DFT results

GaAs (P63/mmc); GFN1-xTB (tight binding); shear modulus (Hill average) 16.40 GPa; Young's modulus (Hill average) 45.41 GPa; energy relative to the zinc blende structure 257.4 meV/atom; Poisson's ratio (Hill average) 0.385; longitudinal speed of sound in a polycrystal 3.797 km/s; transverse speed of sound in a polycrystal 1.644 km/s [observed: GaAs (F-43m): longitudinal speed of sound = 5150 m/s, transverse speed of sound = 3.35 km/s (single crystal, 300 K, piezoelectrically active shear mode); GaAs (phase not stated): shear modulus = 46.6 GPa (isotropic average); GaAs (sphalerite, F-43m): Poisson's ratio = 0.29; GaAs (zincblende, F-43m): Young's modulus = 120 GPa]
orthorhombic ZrNbSiGe (Pmm2, no. 25); PBE; density of states within about 0.2 eV of the Fermi level 0.520 states/eV per atom
trigonal TiW2NbCo8 (P3m1, no. 156); r2SCAN; density of states within about 0.4 eV of the Fermi level 1.107 states/eV per atom; spin polarisation near the Fermi level -24.32 %; largest spin moment on one atom 1.711 μB
CoPd (Pm-3m); rSCAN; net moment 1.2 μB per atom [observed: CoPd (Fm-3m): saturation moment per atom = 1.16 μB (extrapolated to 0 K and infinite field, magnetic induction)]
cubic perovskite potassium zinc fluoride (Pm-3m, no. 221), -0.8% uniaxial deformation along [001]; PBE; static permittivity 11 [observed: unstrained KZnF3 (Pm-3m): static permittivity = 8.6 (single crystal, infrared reflectivity at room temperature)]
trigonal W2S3Se (P3m1, no. 156); r²SCAN+D3(BJ); volume 19 Å³ per atom
trigonal InGaAlSb3 (P3m1, no. 156); PBEsol; density 5.178 g/cm³; mean distance to the nearest neighbour 2.699 Å; lattice constant a 4.420 Å; lattice constant c 21.86 Å; mean distance from the Sb site to its 4 nearest neighbours 2.717 Å
orthorhombic CoAg2Cu (Pmm2, no. 25); PBE; net moment 0.4 μB per atom
rhombohedral InNbCS (R3m, no. 160); r2SCAN; hole mass (harmonic mean over directions) 0.240 m_e
rhombohedral NaCuClI (R3m, no. 160), pressure: 2 GPa; LDA; volume 23 Å³ per atom
trigonal CdSnSb2 (P3m1, no. 156), pressure: 3 GPa; PBE; lattice constant a 4.588 Å; lattice constant c 7.435 Å; density 5.815 g/cm³; mean distance to the nearest neighbour 2.771 Å; mean distance from the Sb site to its 4 nearest neighbours 2.814 Å
tetragonal NbTaCo6 (P4/mmm, no. 123); SevenNet-l3i5 (machine-learned potential); shear modulus (Hill average) 69.39 GPa; Young's modulus (Hill average) 189.3 GPa; elastic constant C11 303.7 GPa; elastic constant C12 194.0 GPa; elastic constant C13 196.1 GPa; elastic constant C33 304.8 GPa